[GGA-PBE] SnGe in P63/mmc: E_f = 0.2 eV atom⁻¹
[GGA-PBE] Ni2GeSi in #26: E_f = -0.4 eV atom⁻¹
[r²SCAN] orthorhombic platinum silicide in #62 (remark: doubtful: it includes the strain energy of another functional's geometry): E_f = -0.7 eV atom⁻¹; vs measured: formation enthalpy -0.62 eV/atom (298.15 K)
[r²SCAN] Ag2AlInW4O16 in P2: E_f = -2.1 eV atom⁻¹